Calculated properties

Crystal  Space group  System  measured  Functional  Remark  Result
PdSn₃P₄  Pmm2  -  -  SevenNet-l3i5 (machine-learned potential)  -  mean atomic volume 25 Å³ per atom
Ca2AuO2Cl  R-3m  +2% biaxial strain in the (0001) plane  -  MS0  -  mean atomic volume 20 Å³ per atom
W₂Mo₂P₅As₃  Cm  -  -  PBEsol  -  calculated band gap E_g 0.0 eV
GeSi₁₃  Cm  external pressure of 1.5 GPa  -  GLLB-SC  -  m_h* (harmonic average over directions) 0.233 mₑ
lithium thioantimonate(III)  R3̄  -1% biaxial strain parallel to (0001)  -  HSE06  -  calculated band gap E_g 2.6 eV
Li₂PbGeS₃Se  Cc  -  -  WC  doubtful  m_h* (harmonic average over directions) 0.686 mₑ
tantalum(IV) selenide  Fmm2  -  -  LDA  -  DOS near E_F (about ±0.2 eV) 0.825 states/eV per atom; mean Fermi velocity ⟨v_F⟩ 2.616 10⁵ m/s
C₃₆H₂₂Br₃N₁₀  P1̄  external pressure of 0.5 GPa  C36H22Br3N10 (P-1) at ambient pressure: volume 12.88 Å³/atom (293 K, diffraction)  r2SCAN+D3(BJ)  -  mean atomic volume 11 Å³ per atom
Hg₃Zn₅S₆Se₂  P3m1  -1.6% biaxial strain parallel to (0001)  -  r²SCAN  -  out-of-plane strain ε_⊥ for the (0001) orientation 1.084 %
K2SnAs2  Ibam  +1.6% uniaxial strain along [010]  -  HSE06  -  calculated band gap E_g 1.6 eV
hafnium zirconate  Cmmm  [100]–[001] shear strain: +2.25%  -  r²SCAN  doubtful  m_e* 0.87 mₑ
Heusler FeCo₂Ga  -  +1.6% biaxial strain parallel to (001)  -  r²SCAN  -  D_calc 8.751 g cm⁻³; nearest-neighbor distance averaged over all atoms 2.467 Å; shortest center-to-vertex distance in the Fe coordination polyhedron 2.467 Å; longest Fe bond length in the first coordination shell 2.467 Å; out-of-plane strain ε_⊥ for the (001) orientation -1.729 %
Ba₅LiZn₄  P4/mmm  -  -  PET-MAD-S 1.6 (machine-learned potential)  -  compression modulus 20 GPa
C₄H₁₂F₄O₂Se₂Sn₂  P1̄  external pressure of 0.5 GPa  -  r2SCAN+D3(BJ)-ATM  -  m_e* 1.49 mₑ
monoclinic aluminum orthoniobate  -  -  -  r2SCAN+D3(BJ)  -  mean atomic volume 12 Å³ per atom
La2Pd3CuGa4  P-4m2  -1.6% uniaxial strain along [100]  -  PET-OMAD-S (machine-learned potential)  -  mean atomic volume 19 Å³ per atom